Simulation summary

## TmNiGa4 (Cmcm)
PBE results
volume: 17.0 Å³/atom

## ordered Si1.5Ge0.5C (Cmc2_1), at 4 gigapascals
SCAN results
remark: doubtful
density of states within about 0.4 eV of the Fermi level: 0.197 states/eV per atom

## K2NaAlF6 (Fm-3m)
PBEsol results
remark: doubtful
lowest optical phonon at the zone centre (negative if imaginary): 46.81 cm⁻¹

## hexagonal MoP
LDA results
density of states within about 0.2 eV of the Fermi level: 0.379 states/eV per atom
mean Fermi velocity: 6.383 10⁵ m/s

## L12 FeNi3 (Pm-3m)
MACE-MPA-0 (machine-learned potential) results
volume: 11.2 Å³/atom
lab value: volume 11.14 Å³/atom (diffraction)

## Mg2PCl (R3m), (0001) plane strained biaxially by -2.4%
PBE results
calculated band gap: 0.19 eV

## La2Mn2O3Se2 (I4/mmm), -2% uniaxial strain along [100]
MACE-MPA-0 (machine-learned potential) results
volume: 18.6 Å³/atom

## SnSe2O6 (Pa-3), uniaxial ε_[001] = +1.5%, ε⊥ = 0
HSE06@PBE results
remark: doubtful: the step to a band edge, which was taken from another method's bands, may not hold here
calculated band gap: 4.61 eV

## RuNbO4 (Cmmm)
PBE results
volume: 11.5 Å³/atom

## Ga5AlN6 (Cm)
PET-MAD-S 1.6 (machine-learned potential) results
shear modulus (Hill average): 113.1 GPa
Young's modulus (Hill average): 283.7 GPa
Poisson's ratio (Hill average): 0.254
Vickers hardness (empirical estimate): 17.08 GPa
longitudinal speed of sound in a polycrystal: 7.777 km/s
transverse speed of sound in a polycrystal: 4.465 km/s

## Hg2PBr, two-dimensional (2D) nanosheet
WC results
remark: without LO-TO splitting
highest zone-center phonon frequency: 295 cm-1

## LiPbBi (F-43m)
PBEsol results
density of states within about 0.2 eV of the Fermi level: 0.238 states/eV per atom
mean Fermi velocity: 4.726 10⁵ m/s
elastic constant C11: 35.82 GPa
elastic constant C12: 30.91 GPa
elastic constant C44: -4.22 GPa